Compound & Symmetry & Case & Theory & Remark & Result & observed \\
\hline
monoclinic VCuBr$_{2}$F & P2/m, monoclinic & - & LAK & - & max. atomic spin moment m$_{s}$ 2.668 μB & - \\
rhombohedral LaY$_{4}$P$_{5}$ & R$\bar{3}$m, rhombohedral & - & DFT-PBE & - & V/N 23.7 Å³ per atom & - \\
Zn4S3Se & P3m1 & +3.6% shear strain between [0001] and [1-100] & DFT-PBE & - & mean distance to the closest neighbouring atom 2.368 Å; d$_{min}$(Zn–first shell) 2.350 Å; maximum distance from Zn to its first-shell neighbors 2.477 Å & - \\
tetragonal TaVSe$_{5}$ & I4mm, tetragonal & - & DFT-PBEsol & - & mean density of states in a window of roughly ±0.2 eV centred on E$_{F}$ 0.663 states/eV per atom; spin polarisation of the electronic states near the Fermi level 3.34 %; max. atomic spin moment m$_{s}$ 0.126 μB & - \\
rhombohedral Na$_{4}$HgP$_{2}$ & R$\bar{3}$m, rhombohedral & - & DFT-PBEsol & - & ΔH$_{f}$ -0.35 eV/atom & - \\
IrRhAg6 & P-6m2 & - & DFT-PBEsol & - & mean density of states in a window of roughly ±0.2 eV centred on E$_{F}$ 0.876 states/eV per atom & - \\
tetragonal CsMnSb & P4/nmm, tetragonal & - & DFT-PBEsol & - & G$_{Hill}$ 12.75 GPa; VRH-averaged elastic modulus E 30.53 GPa; max. atomic spin moment m$_{s}$ 3.808 μB; longitudinal sound speed in the polycrystalline material 2.493 km/s; polycrystalline transverse sound velocity 1.532 km/s & ordered moment 4.31 μB (for Mn, at 10 K, by neutron diffraction) \\
monoclinic CdMnSeTe & Cm, monoclinic & -1% equibiaxial strain in (001) & DFT-PBEsol & - & net spin moment 1.25 μ_B/atom & - \\
rhombohedral PbSnPSb & R3m, rhombohedral & - & PET-MAD-S 1.6+D3(BJ) (machine-learned potential) & - & V/N 36.1 Å³ per atom & - \\
orthorhombic InSbPAs & Pmm2, orthorhombic & - & PET-MAD-S 1.6 (machine-learned potential) & - & G$_{Hill}$ 21.60 GPa; VRH-averaged elastic modulus E 53.67 GPa; Poisson's ratio (Voigt–Reuss–Hill average) 0.242; longitudinal sound speed in the polycrystalline material 3.283 km/s; polycrystalline transverse sound velocity 1.915 km/s; Θ$_{D}$ (elastic) 218.8 K & - \\
hexagonal LaMn$_{2}$Co$_{3}$ & P6/mmm, hexagonal & - & MACE-MPA-0 (machine-learned potential) & - & V/N 15.2 Å³ per atom & - \\
triclinic Hg$_{2}$B$_{2}$O$_{5}$ & P$\bar{1}$, triclinic & - & DFT-PBE & - & conduction-band effective mass 0.94 m₀ & - \\
rhombohedral barium hexafluorogermanate (BaGeF$_{6}$) & R$\bar{3}$m, rhombohedral & - & DFT-PBE & without LO-TO splitting & top zone-centre optical mode 596 cm⁻¹ & - \\
rhombohedral YSc$_{2}$In$_{2}$N$_{5}$ & R$\bar{3}$m, rhombohedral & 25% unlike-species pairs, R$\bar{3}$m ordering & DFT-PBEsol & - & V/N 12.3 Å³ per atom & - \\
La2ReO5 & P4/n & - & r2SCAN+D3(BJ) & - & K$_{0}$ 135 GPa & - \\
trigonal NbMoN$_{2}$ & P$\bar{3}$m1, trigonal & +1.6% equibiaxial strain in (0001) & PET-OMat-S (machine-learned potential) & - & elastic strain energy 8.820 meV/atom; half-trace of the in-plane stress tensor (compression negative) 8.025 GPa & - \\
β-germanium nitride & - & - & DFT-PBE & doubtful & ΔH$_{f}$ 0.01 eV/atom & Ge3N4 (phase not stated): formation enthalpy -15.1 kcal/mol (298 K) \\
MnFe6Pt2Ni & P4mm & - & PET-OMat-S (machine-learned potential) & - & G$_{Hill}$ 62.77 GPa; VRH-averaged elastic modulus E 166.9 GPa; stiffness matrix element C11 305.0 GPa; stiffness matrix element C12 55.67 GPa; stiffness matrix element C13 149.4 GPa; stiffness matrix element C33 169.7 GPa & - \\
tetragonal Fe$_{2}$CoNi & P4/mmm, tetragonal & -2.25% equibiaxial strain in (001), other strain components zero & PET-OMat-S (machine-learned potential) & - & elastic strain energy 10.08 meV/atom; half-trace of the in-plane stress tensor (compression negative) -4.162 GPa & - \\
cubic Sr$_{2}$ZnMoO$_{6}$ & Fm$\bar{3}$m, cubic & under 7.5 GPa pressure & DFT-PBE & - & lattice parameter a 7.886 Å; ρ 5.857 g/cc; mean distance to the closest neighbouring atom 2.095 Å; d$_{min}$(Mo–first shell) 1.905 Å; maximum distance from Mo to its first-shell neighbors 1.905 Å; relative volume variation -4.843 % & - \\
ordered WTe$_{1.5}$S$_{0.5}$ & - & nanosheet & DFT (LDA) & doubtful & electron affinity χ 3.49 eV & - \\
tetragonal RhPt & P4/mmm, tetragonal & +0.8% equibiaxial strain in (110) & optB88-vdW & - & V/N 15.1 Å³ per atom & - \\
cubic vanadium monohydride (VH) & Fm$\bar{3}$m, cubic & with the lattice vectors of CoH & DFT-PBEsol & - & mean density of states in a window of roughly ±0.2 eV centred on E$_{F}$ 0.665 states/eV per atom; mean Fermi velocity ⟨v$_{F}$⟩ 3.793 10⁵ m/s & - \\
hexagonal SnPb$_{3}$Br$_{8}$ & P$\bar{6}$m2, hexagonal & - & GLLB-SC & doubtful & conduction-band effective mass 1.45 m₀ & - \\
α-pentatantalum trisilicide & I4/mcm, tetragonal & Fmmm symmetry prior to relaxation & DFT (r2SCAN) & - & calculated energy band gap 0.00 eV & band gap 0 eV (metallic, no gap) \\
2H-silver & - & - & DFT-PBE & - & frequency of the lowest Γ-point optical mode (negative values denote imaginary frequencies) 61.78 cm⁻¹ & - \\
trigonal ordered AlSe$_{0.75}$S$_{0.25}$ & P3m1, trigonal & - & PET-MAD-S 1.6+D3(BJ) (machine-learned potential) & without LO-TO splitting & top zone-centre optical mode 449 cm⁻¹ & - \\
KLaZr2O6 & I-42m & - & DFT-PBE & - & conduction-band effective mass 2.03 m₀ & - \\
simple cubic germanium & - & - & DFT-PBEsol & - & total density of states (TDOS) at E$_{F}$ 0.488 states/eV per atom; stiffness matrix element C44 10.86 GPa & - \\
Ba2PbTiO6 & Fm-3m & at 5 GPa & DFT-PBE & - & V/N 14.0 Å³ per atom & - \\
cubic Cr$_{3}$Ge & Pm$\bar{3}$m, cubic & -2.25% equibiaxial strain in (111) & DFT-PBE & doubtful: the average over energy may be far from the value at the Fermi level itself, and can even change the other way & mean density of states in a window of roughly ±0.2 eV centred on E$_{F}$ 1.357 states/eV per atom & - \\
tetragonal Sr$_{2}$TiNbO$_{6}$ & P4/mmm, tetragonal & +1.6% equibiaxial strain in (100), other strain components zero & WC & - & mean density of states in a window of roughly ±0.2 eV centred on E$_{F}$ 0.207 states/eV per atom & - \\